- LiCrTiO4 (Imma): DFT-r2SCAN average volume per atom 10.2 Å^3/atom
- Rb2MnH5 (No. 123): DFT-r2SCAN average volume per atom 18.3 Å^3/atom
- CaGe2Cl4 (R-3m): HSEsol average volume per atom 30.2 Å^3/atom
- RbAu4Pb (No. 216): DFT-r2SCAN average volume per atom 22.6 Å^3/atom
- BaSr2Ca4 (No. 139): DFT-r2SCAN average volume per atom 50.1 Å^3/atom
- Rb4AgAu4Zn (No. 12): DFT-r2SCAN average volume per atom 33.2 Å^3/atom
- Fr2HfI6 (No. 225): r2SCAN+rVV10 average volume per atom 44.0 Å^3/atom
- MgBe2Al(PO4)3 (No. 5): DFT-HSE06 average volume per atom 12.0 Å^3/atom
- Cs3W2Br9 (No. 160): r2SCAN+rVV10 average volume per atom 32.5 Å^3/atom
- CuNi2O3 (No. 12): r2SCAN+U average volume per atom 9.4 Å^3/atom
- iron tellurate (No. 136): r2SCAN+U+rVV10 average volume per atom 10.7 Å^3/atom [lab value: volume 10.71 Å³/atom (diffraction)]
- Li2Rh5Zn2Ga (No. 166): DFT-r2SCAN average volume per atom 12.9 Å^3/atom
- KVMoO6 (No. 62): DFT-r2SCAN average volume per atom 14.0 Å^3/atom
- vanadium pentoxide (No. 164), no spin: DFT-r2SCAN average volume per atom 19.2 Å^3/atom [lab value: V2O5 (Pmmn): volume 12.91 Å³/atom (diffraction)]
- Mg7Bi5 (No. 160): r2SCAN+rVV10 average volume per atom 29.0 Å^3/atom
- Pb2MnSiO6 (No. 146): r2SCAN+U average volume per atom 15.6 Å^3/atom
- Rb2PtBr5 (P4/mmm): HSEsol average volume per atom 34.8 Å^3/atom
- stannous fluoride (No. 225): DFT-PBE average volume per atom 17.1 Å^3/atom [lab value: SnF2 (P212121): volume 18.11 Å³/atom (diffraction)]
- sodium carbide (No. 62): DFT-r2SCAN average volume per atom 16.3 Å^3/atom [lab value: Na2C2 (I41/acd): volume 18.12 Å³/atom (diffraction)]
- CsCl5 (No. 139): r2SCAN+rVV10 average volume per atom 32.3 Å^3/atom
- cesium arsenide (No. 194): DFT-r2SCAN average volume per atom 48.8 Å^3/atom [lab value: Cs3As (P63cm): volume 46.77 Å³/atom (293 K, diffraction)]
- HoCrB4 (No. 65): DFT-PBE average volume per atom 9.7 Å^3/atom
- KCu2Te2 (I4/mmm): r2SCAN+rVV10 average volume per atom 25.1 Å^3/atom
- Bi3Ga2Te3Br9 (No. 8): r2SCAN+D4 average volume per atom 36.2 Å^3/atom
- Sr3Co2O8 (No. 166): r2SCAN+U average volume per atom 13.5 Å^3/atom
- RbLi2Br3 (No. 36): r2SCAN+rVV10 average volume per atom 28.3 Å^3/atom
- ordered Cs0.5K0.5HgF3 (No. 225): DFT-r2SCAN average volume per atom 18.9 Å^3/atom
- Re3S2Br5 (No. 146): DFT-PBE average volume per atom 34.5 Å^3/atom
- CsSmZnTe3 (No. 63): DFT-r2SCAN average volume per atom 37.8 Å^3/atom [lab value: volume 36.31 Å³/atom (153 K, diffraction)]
- Cs2Rb3Li2F7 (I4/mmm): r2SCAN+rVV10 average volume per atom 18.8 Å^3/atom
- Cs2NaAlF6 (Fm-3m): r2SCAN0 average volume per atom 15.7 Å^3/atom [lab value: Cs2NaAlF6 (R-3m): volume 16.46 Å³/atom (diffraction)]
- CsPaO3 (No. 221): r2SCAN+rVV10 average volume per atom 17.2 Å^3/atom